corundum-type Nb2Co4O9 was studied in LDA, where its mean atomic volume equals 9.3 Å³/atom. In experiments on it, the volume is 10.96 Å³/atom (diffraction).
Sm-211 (CuSm2BaO5) was studied in r2SCAN+D4, where its mean atomic volume equals 14.3 Å³/atom. When it is measured, the volume is 14.42 Å³/atom (diffraction).
spinel zinc chromite was studied in PBE+D3, where its unit-cell parameter a equals 8.330 Å. Measurements on it find a = 8.32 Å (spinel).
Within HSE06, α-niobium dioxide is found to have a θ_Debye of 602 K. When it is measured, the Debye temperature is 597 K (from elastic constants, from low-temperature ultrasonic elastic constants).